First-principles data

| Crystal | Space group | Case | Theory | Remark | Result | experiment |
|---|---|---|---|---|---|---|
| Li$_{6}$NP | P$\bar{3}$m1 | superlattice, 2/2 stacking | PET-OMat-S+D3(BJ) (machine-learned potential) | - | shear modulus (Hill average) 22.08 GPa; Young's modulus (Hill average) 58.11 GPa; Poisson's ratio (Hill average) 0.316; longitudinal speed of sound in a polycrystal 7.032 km/s; transverse speed of sound in a polycrystal 3.648 km/s; elastic Debye temperature 549.3 K | - |
| RbK2Cu3As2 | R-3m | - | PBEsol | - | calculated band gap 1.15 eV | - |
| LiRh2Mg | Fm-3m | - | PET-OMat-S (machine-learned potential) | - | formation energy -0.16 eV per atom | - |
| Hg$_{2}$S$_{2}$Te$_{3}$Zn$_{3}$ | R3m | +1% (10$\bar{1}$0) biaxial strain, out-of-plane dimension fixed | PET-OMat-S (machine-learned potential) | without LO-TO splitting | highest zone-center phonon 291 cm⁻¹ | - |
| Al$_{2}$InN$_{3}$ | P3m1 | [0001] axis strained uniaxially by +2% | PBEsol | - | calculated band gap 0.95 eV | - |
| O$_{2}$SbY$_{2}$ | I4/mmm | - | PBEsol | - | lowest optical phonon at the zone centre (negative if imaginary) 72.11 cm⁻¹ | - |
| AgCdCuS$_{3}$SeSn | P1 | biaxial ε$_{∥}$ = -1.5%, (010) plane | HISS | - | volume 23.3 Å³ per atom | - |
| barium monosilicide | Cmcm | - | HISS | - | density of states within about 0.2 eV of the Fermi level 0.154 states/eV per atom | - |
| Sc2RhZn | P4/mmm | - | PET-MAD-S 1.6 (machine-learned potential) | without LO-TO splitting | highest zone-center phonon 270 cm⁻¹ | - |
| AlGa$_{2}$Ni$_{2}$ | P$\bar{3}$m1 | - | HSE12 | without LO-TO splitting | highest zone-center phonon 354 cm⁻¹ | - |
| CoIrV | P6$_{3}$/mmc | biaxial ε$_{∥}$ = +1.5%, (0001) plane | LDA | - | density of states within about 0.2 eV of the Fermi level 0.697 states/eV per atom; energy relative to the unstrained cell 10.80 meV/atom; mean in-plane stress, positive in tension 9.945 GPa | - |
| Fe$_{6}$GeTl | P4/mmm | - | HSE06 | - | volume 14.1 Å³ per atom | - |
| Ca$_{2}$GeMg$_{2}$Si | Pmc2$_{1}$ | - | PBEsol | - | formation energy -0.53 eV per atom | - |
| La$_{2}$O$_{5}$Se | Aem2 | at a pressure of 8 GPa | r²SCAN | - | lattice constant a 10.80 Å; lattice constant b 16.13 Å; lattice constant c 5.572 Å; density 5.977 g/cm³; mean distance to the nearest neighbour 1.963 Å; shortest distance from O to its first shell of neighbours 1.679 Å | - |
| chalcopyrite zinc tin arsenide | - | [001] axis strained uniaxially by -1.6% | HSE06 | without LO-TO splitting | highest zone-center phonon 237 cm⁻¹ | - |
| LaBiO2Se | I4mm | on the lattice of LaBiO2Te | B3PW91 | - | calculated smallest direct gap 2.147 eV | - |
| Ni$_{2}$SnZr$_{2}$ | Cmmm | biaxial ε$_{∥}$ = +1.5%, (010) plane | rev-vdW-DF2 | - | density of states within about 0.2 eV of the Fermi level 0.686 states/eV per atom; energy relative to the unstrained cell 5.350 meV/atom; mean in-plane stress, positive in tension 3.169 GPa | - |
| CuSn4 | Ccce | - | PBEsol | - | density of states within about 0.2 eV of the Fermi level 0.431 states/eV per atom | - |
| Ag$_{4}$Te$_{4}$Ti | I$\bar{4}$2m | - | PET-OMAD-S+D3(BJ) (machine-learned potential) | - | lowest optical phonon at the zone centre (negative if imaginary) 18.85 cm⁻¹ | - |
| HfIrMgTl | F$\bar{4}$3m | same cell size and shape as MgHfIrAl | WC | - | calculated band gap 0.87 eV | - |
| FeW$_{3}$ | Fm$\bar{3}$m | - | AM05 | not the ground state | density of states within about 0.2 eV of the Fermi level 0.654 states/eV per atom; mean Fermi velocity 2.925 10⁵ m/s; spin polarisation near the Fermi level 22.04 %; largest spin moment on one atom 1.842 μB | - |
| CuNiSb$_{2}$ | P$\bar{3}$m1 | biaxial ε$_{∥}$ = -2%, (11$\bar{2}$0) plane | r²SCAN | - | lattice constant a 4.022 Å; lattice constant c 5.003 Å; density 8.508 g/cm³; mean distance to the nearest neighbour 2.546 Å; shortest distance from Sb to its first shell of neighbours 2.590 Å; longest distance from Sb to its first shell of neighbours 2.720 Å | unstrained CuNiSb2 (P-3m1): a = 4.057, c = 5.134 Å (300 K, synchrotron powder XRD) |
| Au$_{2}$LaTiZn | I$\bar{4}$m2 | - | LDA | - | volume 20.1 Å³ per atom | - |
| BeTe | P4/nmm | - | r²SCAN+D3(BJ) | - | volume 23.7 Å³ per atom | - |
| CaCdSe$_{4}$Zn$_{2}$ | Pmm2 | - | TASK | - | hole mass (harmonic mean over directions) 0.871 m_e | - |
| AlNiP | P-6m2 | on the lattice of MgNiP | PBEsol+DMFT | - | largest lasting moment of a d shell in the paramagnet 0.031 μB; largest instantaneous moment of a d shell 0.981 μB; mass enhancement of the quasiparticles 1.123 | - |
| I$_{2}$O$_{2}$Pb$_{2}$Sr | C2/m | biaxial ε$_{∥}$ = +1%, (001) plane | r²SCAN+rVV10 | - | lattice constant a 13.55 Å; lattice constant b 4.143 Å; lattice constant c 8.715 Å; density 6.567 g/cm³; mean distance to the nearest neighbour 2.556 Å; shortest distance from I to its first shell of neighbours 3.244 Å | - |
| Fr$_{2}$I$_{6}$InSc | Fm$\bar{3}$m | - | r²SCAN+D3(BJ)-ATM | without LO-TO splitting | highest zone-center phonon 197 cm⁻¹ | - |
| SeSi$_{2}$TeTi$_{2}$ | P4mm | - | PBEsol | - | volume 17.3 Å³ per atom | - |
| LiBa4CuC2O10 | I-42m | +1.5% uniaxial strain along [100] | r²SCAN | without LO-TO splitting | highest zone-center phonon 1454 cm⁻¹ | - |
| AlCoNbNi | F$\bar{4}$3m | at a pressure of 1.5 GPa | HSE06 | doubtful | lowest optical phonon at the zone centre (negative if imaginary) 197.1 cm⁻¹ | - |
| C$_{3}$Si$_{3}$Ti$_{2}$W$_{4}$ | P3m1 | - | LDA | - | formation energy -0.24 eV per atom | - |